Calculated properties

We ran AM05 on LiAlPb₂O₆ (space group R3) and found that its calculated band-gap energy is 0.95 eV.

We ran HSE06 on ZnRh₇ (space group Fm3̄m) and found that its calculated band-gap energy is 0.00 eV.

Measurements on Cs2NaYbCl6 (Fm-3m) find an optical gap of 4.12 eV (nanostructure, UV-vis absorption). When Cs₂NaYbCl₆ (space group Fm3̄m) (+2.4% biaxial strain in the (001) plane) is calculated with SOGGA11-X (remark: 4f levels left out), the calculated band-gap energy is 8.20 eV.

We ran WC on In₈As₇Sb (space group R3) and found that its calculated band-gap energy is 0.00 eV.

When SnSi₄O₉ (space group C2) is calculated with HISS, the calculated band-gap energy is 4.87 eV.

We ran GW (G0W0 from r2SCAN) on SiGe₅N₈ (space group Pm) and found that its calculated band-gap energy is 4.63 eV.

When Ag3Mn3VS8 (space group R-3m) (+1.5% biaxial strain in the (0001) plane) is calculated with HSE06, the calculated band-gap energy is 0.00 eV.

We ran HSE06 on Mg₂LaTaO₆ (space group R3̄) (at 7.5 GPa) and found that its calculated band-gap energy is 5.98 eV.